## NiMgSr (Pnma)
PBE results
atomic volume: 23.8 Å^3/atom

## NiSi3P4 (I-42m), at 4 GPa
MACE-MPA-0 (machine-learned potential) results
atomic volume: 16.8 Å^3/atom
experiment: NiSi3P4 (I-42m) at ambient pressure: volume = 17.22 Å³/atom (diffraction)

## WMoS4 (P-6m2), +1% biaxial strain in the (0001) plane
GFN1-xTB (tight binding) results
atomic volume: 17.6 Å^3/atom

## HfCoLiO₄ (Imma)
PBE+U results
atomic volume: 11.0 Å^3/atom

## rhombohedral perovskite AlBiO₃, +1% biaxial strain in the (0001) plane
PBEsol results
atomic volume: 11.1 Å^3/atom

## ZnCd₅Te₆ (R3)
WC results
atomic volume: 33.4 Å^3/atom

## ordered Hf₀.₂Ti₀.₈N (Immm), at 16 GPa
SevenNet-l3i5 (machine-learned potential) results
atomic volume: 9.6 Å^3/atom

## δ-Ni2Al3 (P-3m1)
EAM (force field) results
atomic volume: 15.7 Å^3/atom

## Pb2SeTe (P3m1)
PBE results
atomic volume: 40.9 Å^3/atom

## AlGaInN₃ (Cc), -0.8% uniaxial strain along [010]
PET-OMAD-S (machine-learned potential) results
atomic volume: 12.2 Å^3/atom

## FeKTe₂ (C2/c), -1.5% biaxial strain in the (010) plane
PBE results
atomic volume: 33.2 Å^3/atom

## CdZn3S2Te2 (P-4m2)
Stillinger-Weber (force field) results
atomic volume: 25.1 Å^3/atom

## CuAu-ordered copper indium diselenide, at 2 GPa
revPBE+D3(BJ) results
atomic volume: 23.3 Å^3/atom
experiment: CuInSe2 (I-42d) at ambient pressure: volume = 24.30 Å³/atom (293 K, diffraction)

## Mo3C2P (R32), +2% biaxial strain in the (0001) plane
PET-OMat-S (machine-learned potential) results
atomic volume: 12.2 Å^3/atom

## AlGaAsSb (R3m)
PBE+D3(BJ) results
atomic volume: 25.7 Å^3/atom

## W₂Ba₃O₉ (R3̄c)
PET-OMAD-S (machine-learned potential) results
atomic volume: 14.6 Å^3/atom
experiment: volume = 14.77 Å³/atom (diffraction)

## DyFeCo4 (P-6m2), -1% biaxial strain in the (0001) plane
PBEsol results
atomic volume: 12.9 Å^3/atom

## Li2PdI6 (I4/mmm)
PET-OMat-S (machine-learned potential) results
atomic volume: 36.4 Å^3/atom

## copper(II) selenide (F4̄3m)
revTPSS results
atomic volume: 20.1 Å^3/atom
experiment: CuSe (P63/mmc): volume = 19.31 Å³/atom (diffraction)

## VTi₃Si₄ (Pmmm), +1.5% biaxial strain in the (010) plane
PBE results
atomic volume: 14.4 Å^3/atom

## Cd3F2Br4 (I4/mmm)
PBE results
atomic volume: 31.5 Å^3/atom

## Al₂GaCu₂ (P3m1), at 2 GPa
MACE-MPA-0 (machine-learned potential) results
atomic volume: 14.7 Å^3/atom

## VSnS4 (P-3m1)
PBE+D3(BJ) results
atomic volume: 19.6 Å^3/atom

## MoNb₂Ti₂N₅ (Cm), +3.6% biaxial strain in the (001) plane
PBEsol results
atomic volume: 10.3 Å^3/atom

## CrNi₄GeO₈ (F4̄3m)
PBE+U results
atomic volume: 10.3 Å^3/atom

## VWSi₂ (Pmm2), +1.2% biaxial strain in the (010) plane
PET-OMAD-S (machine-learned potential) results
atomic volume: 13.9 Å^3/atom

## MnCoNi2 (Pmmm), +1% biaxial strain in the (010) plane
PBEsol results
atomic volume: 10.8 Å^3/atom

## AlB₃N₂P₂ (R3m)
PBEsol results
atomic volume: 9.9 Å^3/atom

## AgCaGe (P6̄2m), +1% biaxial strain in the (0001) plane
PBE results
atomic volume: 22.2 Å^3/atom

## NbVC₂ (P6̄m2), -2% biaxial strain in the (0001) plane
PBEsol results
atomic volume: 9.7 Å^3/atom

## TiGeSi₂O₈ (Immm), +1% biaxial strain in the (100) plane
rSCAN results
atomic volume: 8.9 Å^3/atom

## CaZn2Sb2 (P-3m1)
CHGNet 0.3.0 (machine-learned potential) results
atomic volume: 26.2 Å^3/atom
experiment: volume = 25.50 Å³/atom (diffraction)